Computed values

Ba2CdGeO5 in Pmm2 was studied in r2SCAN, where its E_form equals -2.06 eV/atom.

ScGe2TaS6 in Fm-3m, No. 225 was studied in PET-OMat-S (machine-learned potential), where its lowest optical phonon frequency at Γ (imaginary shown as negative) equals -196.7 1/cm.

Within LDA, InLiO in P4/mmm, No. 123 (+1.5% equibiaxial strain in (001)) is found to have a lowest optical phonon frequency at Γ (imaginary shown as negative) of 70.53 1/cm.

Ga5AlP6 in P3m1, No. 156 (+1% axial strain along [1-100] at fixed cross-section) was studied in LDA, where its orientationally averaged effective hole mass (harmonic average) equals 0.241 m0.

YGaN2 in R-3m, No. 166 was studied in GW (G0W0@PBE), where its calculated energy band gap equals 2.25 eV.

Cd2Hg2SeSTe2 in Pmm2, No. 25 was studied in SevenNet-0 (machine-learned potential), where its E_form equals -0.35 eV/atom.

A freestanding sheet of SbVSe4 was studied in LDA, where its E_vac − EF equals 5.34 eV.

Within PBEsol, a sheet of Al2SeS (+1.5% biaxial strain in its plane) is found to have a valence band maximum below the vacuum level of 6.01 eV.

SnPbSTe in R3m, No. 160 was studied in r2SCAN, where its cell volume per atom equals 29.4 Å³ per atom.

Within revPBE+D3(BJ), zinc-blende HgTe is found to have a G_Hill of 10.79 GPa, a Young's modulus E in the Hill approximation of 29.77 GPa, an elastic stiffness c11 of 48.41 GPa, an elastic stiffness c12 of 37.38 GPa, an elastic stiffness c44 of 16.87 GPa and a Voigt-Reuss-Hill Poisson ratio ν_VRH of 0.379. In experiments on HgTe (F-43m), the shear modulus is 14.7 GPa, the Young's modulus is 39.4 GPa (290 K, Hill average from single-crystal stiffnesses), the C11 is 53.61 GPa (single crystal, 298 K), the C12 is 36.6 GPa (cubic), the C44 is 21.1 GPa (zinc blende, 300 K) and the Poisson's ratio is 0.35 (290 K, Hill average from single-crystal stiffnesses).

GeSi2O6 in C222 (+3.6% biaxial strain in the (100) plane) was studied in MACE-MPA-0 (machine-learned potential), where its cell volume per atom equals 15.4 Å³ per atom.

Within PET-OMat-S (machine-learned potential), NaTaO2S in P4/mmm, No. 123 (remark: without LO-TO splitting) is found to have a highest-frequency Γ mode without LO–TO splitting of 484 1/cm.

Within PBE, Mg2SnS4 in Pnma is found to have a lattice constant a of 13.10 Å, a cell length b of 7.594 Å, a c-axis lattice parameter of 6.269 Å, a crystallographic density Dx of 3.148 g/cc, a mean nearest-neighbour (NN) spacing of 2.456 Å and a shortest center-to-vertex distance in the Sn coordination polyhedron of 2.389 Å. Experiment gives it a = 12.967, b = 7.511, c = 6.226 Å (single crystal, 296 K, single-crystal X-ray diffraction, on the paper's own axes) and a density of 3.237 g/cm³ (orthorhombic, single crystal, calculated from X-ray cell).

MgCdSn2O6 in R3, No. 146 (P = 9 GPa) was studied in MACE-MPA-0 (machine-learned potential), where its cell volume per atom equals 11.8 Å³ per atom.

NaLaHf2O6 in P4/mmm, No. 123 was studied in MACE-MPA-0+D3(BJ) (machine-learned potential), where its lowest optical phonon frequency at Γ (imaginary shown as negative) equals -66.14 1/cm.

Within rev-vdW-DF2, TaMoS4 in P-6m2, No. 187 (P = 0.5 GPa) is found to have a cell volume per atom of 18.4 Å³ per atom.

Within optB88-vdW, MnAs in P63/mmc (started as wurtzite) (remark: not the ground state) is found to have a cell volume per atom of 20.2 Å³ per atom. When MnAs (Pnma) is measured, the volume is 16.73 Å³/atom (diffraction).

V3SiO8 in I222 was studied in PBE+U, where its lattice constant a equals 4.598 Å, its cell length b equals 4.794 Å and its c-axis lattice parameter equals 10.29 Å.

Within PBE+D3(BJ), SbB5N6 in P-6m2, No. 187 is found to have a cell volume per atom of 11.0 Å³ per atom.

Within MACE-MPA-0 (machine-learned potential), Hf3NbO8 in I-42m, No. 121 is found to have a cell volume per atom of 11.2 Å³ per atom.

Within GFN1-xTB (tight binding), Ga3Al2As5 in R3m, No. 160 is found to have a cell volume per atom of 23.1 Å³ per atom.

NiAs-type MgTe in P6_3/mmc, No. 194 was studied in GW (G0W0@PBE), where its calculated energy band gap equals 1.61 eV. As measured, MgTe (phase not stated) has a band gap of 3.49 eV.

InAs (+2.4% (111) biaxial strain, out-of-plane dimension fixed) was studied in B3PW91 (remark: doubtful: the step to a band edge, which was taken from another method's bands, may not hold here), where its calculated energy band gap equals 0.45 eV. In experiments on unstrained InAs (sphalerite, F-43m), the band gap is 0.36 eV (at Γ).

Zn6SeSTe4 in P3, No. 143 was studied in LDA, where its orientationally averaged effective hole mass (harmonic average) equals 0.233 m0.

Na2NiO2 in Cmc2_1, No. 36 was studied in AM05, where its cell volume per atom equals 11.9 Å³ per atom. Experiment gives it a volume of 11.84 Å³/atom (diffraction).

Within PBE+D3(BJ), Al3PAs2 in P3m1 is found to have an E_form of -0.49 eV/atom.

Within PBEsol, TaNb2WC4 in Pmm2, No. 25 is found to have a mean density of states in a window of roughly ±0.2 eV centred on EF of 0.633 states/eV per atom.

Within r2SCAN+rVV10, beta-V2N is found to have a mean density of states in a window of roughly ±0.2 eV centred on EF of 0.508 states/eV per atom.

Na4Li3Mn5O12 in C2/m, No. 12 was studied in r2SCAN, where its largest local spin magnetic moment μ_spin equals 3.790 μ_B.

ScInN2 in Pna21 was studied in LDA (remark: doubtful), where its orientationally averaged effective hole mass (harmonic average) equals 2.586 m0.

Within HSE06, a sheet of MgCaCl4 is found to have a calculated direct gap Eg,dir of 6.918 eV.

TiN (-2% equibiaxial strain in (110)) was studied in PBEsol, where its crystallographic density Dx equals 5.685 g/cc, its mean nearest-neighbour (NN) spacing equals 2.060 Å, its shortest center-to-vertex distance in the N coordination polyhedron equals 2.060 Å, its longest N bond length in the first coordination shell equals 2.095 Å and its (110) out-of-plane strain equals 1.309 %. Experimentally, unstrained TiN (cubic (fcc), Fm-3m) has a density of 5.4 g/cm³.